Compound; Symmetry; Case; Theory; Result; experiment
SrZnGa2(1 1 0) surface; Cmcm; 8.5 Å thick; r²SCAN; work function 2.21 eV; -
TiVRuSn(1 1 0) surface; F-43m; 6.7 Å thick; r²SCAN; surface energy 1.97 J/m²; -
Ba3V2O3S4; P63; -; GGA-PBEsol; "lattice constant a 10.04 Å; lattice constant c 5.867 Å"; a = 10.166, c = 5.931 Å (293 K, diffraction)
Ba2GaBi5; I4mm; -; GGA-PBEsol; density of states within about 0.4 eV of the Fermi level 0.528 states/eV per atom; -